Simulation summary

rock-salt HgSe (Fm-3m), at 6 GPa; mBEEF; average volume per atom: 21.8 Å^3/atom; vs lab value: HgSe (F-43m) at ambient pressure: volume = 27.98 Å³/atom (diffraction)
Sm₂O₂Se (P3̄m1, No. 164); PBEsol+SOC; magnetic moment: 1.99 μ_B/atom
ScSbSe₃, freestanding sheet; LAK (remark: doubtful); ionisation energy: 6.71 eV
Pd₆MnTa (P4/mmm, No. 123); rVV10; average volume per atom: 15.7 Å^3/atom
Ag₃Co₄Ru (Pmmm, No. 47); DFT (PBEsol); D(E) averaged from about 0.2 eV below to about 0.2 eV above EF: 1.268 states/eV per atom; spin polarization ratio near the Fermi energy: -54.19 %; largest on-site spin moment: 1.719 μ_B
Ir₇CoRu₄ (C2, No. 5), ε = -3.6% along [010], all other strain components zero; DFT (LDA); D(E) averaged from about 0.4 eV below to about 0.4 eV above EF: 0.952 states/eV per atom
VW₃S₆Se₂ (P3m1, No. 156); DFT (r2SCAN); magnetic moment: 0.08 μ_B/atom
Ti₂P₂O₉ (P2₁/c, No. 14), -1.6% uniaxial deformation along [010]; DFT (r2SCAN) (remark: doubtful); electron effective mass m*: 5.63 m_e
IrRu (Pmma, No. 51); BEEF-vdW; theoretical band gap: 0.00 eV
strontium pyroniobate (Cmc2₁, No. 36), (001)-plane biaxial strain: -1.5%; hybrid DFT (HSE06); theoretical lowest direct bandgap: 4.654 eV; vs lab value: unstrained Sr2Nb2O7 (layered perovskite, Cmc21): band gap = 3.9 eV
Ni₃Fe₅ (I4/mmm, No. 139); DFT (PBEsol); D(E) averaged from about 0.2 eV below to about 0.2 eV above EF: 1.175 states/eV per atom; spin polarization ratio near the Fermi energy: -70.50 %; largest on-site spin moment: 2.691 μ_B
cubic Laves phase Co₂Y (Fd3̄m, No. 227), (111)-plane biaxial strain: +1.6%; DFT (r2SCAN); D(E) averaged from about 0.2 eV below to about 0.2 eV above EF: 0.811 states/eV per atom; spin polarization ratio near the Fermi energy: -66.90 %; largest on-site spin moment: 1.511 μ_B
chlorogermane (Cmc2₁, No. 36), (001)-plane biaxial strain: +2%; HSE06+D3; d_max from H to its first coordination shell: 1.516 Å; out-of-plane strain ε⊥ for the (001) orientation: -1.234 %
Al₈Ni₂Nb (Immm, No. 71), (100)-plane biaxial strain: +3%; DFT (PBEsol); theoretical band gap: 0.00 eV
ordered RuAsTe₀.₅Se₀.₅ (P1̄, No. 2); DFT (r2SCAN); average volume per atom: 18.9 Å^3/atom
ZnHgCd₄Se₆ (P3m1, No. 156); SG4; bulk modulus B0: 52 GPa
NiMn₄C₂As (P6̄m2, No. 187); HISS; D(E) averaged from about 0.2 eV below to about 0.2 eV above EF: 0.361 states/eV per atom; spin polarization ratio near the Fermi energy: -25.89 %; largest on-site spin moment: 3.043 μ_B
InAu₈ (I4/mmm, No. 139); rSCAN (remark: doubtful: it includes the strain energy of another functional's geometry); formation energy per atom: -0.06 eV per atom
C2H12Ga2N2 (P21/c), at 1.5 GPa; HSE06+D3; average volume per atom: 8.6 Å^3/atom
rock-salt NaCl (Fm-3m), +2.25% biaxial strain in the (110) plane, other dimensions held; DFT (PBEsol); reciprocal of the direction-averaged inverse hole effective mass: 1.427 m_e; E_strained − E_unstrained: 3.983 meV/atom; ⟨σ∥⟩ (tension positive): 1.226 GPa
tongbaite (chrome carbide); OFR2; D(E) averaged from about 0.4 eV below to about 0.4 eV above EF: 0.691 states/eV per atom
Li3SbS3 (R-3), +2% biaxial strain in the (0001) plane; DFT (PBEsol); theoretical band gap: 2.00 eV
CH7N7O4 (Pc), -2% biaxial strain in the (001) plane; rVV10; theoretical band gap: 1.89 eV
C₃H₃BrN₂O₃ (P2₁/m, No. 11); HSE06+D3; average volume per atom: 12.3 Å^3/atom
Mo2RuCo3 (R-3m); PET-OMat-S (machine-learned potential); lowest ω_opt(Γ) (< 0 if imaginary): -76.61 cm-1
Zn₃Pd₂ (P3̄m1, No. 164), (0001)-plane biaxial strain: +3%; DFT (LDA); average volume per atom: 15.6 Å^3/atom
CaS₂C₂O₆F₆ (R3̄, No. 148), (0001) plane strained biaxially by +2.4%, remaining dimensions unchanged; evGW@r2SCAN; theoretical band gap: 11.23 eV
RhLuNaSb (P4̄3m, No. 215); SCAN; D(E) averaged from about 0.4 eV below to about 0.4 eV above EF: 0.334 states/eV per atom
Au4Ag3CdIn (P-1), P-1 order with 100% unlike pairs; PET-OMat-S (machine-learned potential); bulk modulus B0: 102 GPa
Bi₃Ca₇O₂ (I4/mmm, No. 139); MS-PBEl; theoretical band gap: 0.00 eV
ZnHg₂PbTe₄ (R3m, No. 160); hybrid DFT (HSE06); theoretical band gap: 0.90 eV
PtNa₂S₂ (Immm, No. 71), +0.8% uniaxial deformation along [010]; hybrid DFT (HSE06); theoretical band gap: 1.82 eV